Computed values

| Compound | Symmetry | Case | Method | Remark | ω_max(Γ) [1/cm] | measured |
|---|---|---|---|---|---|---|
| orthorhombic tridymite (SiO₂) | #20 | +1.6% strain along [100], no Poisson relaxation | BKS (force field) | without LO-TO splitting | 1270 | unstrained SiO2 (P42/mnm): highest zone-centre phonon = 966.2 cm⁻¹ (Raman) |